Calculated properties

compound, symmetry, functional, cell volume per atom [Å³ per atom], measured
rutile GeO2, P42/mnm, hybrid DFT (HSE06), 9, volume = 9.26 Å³/atom (diffraction)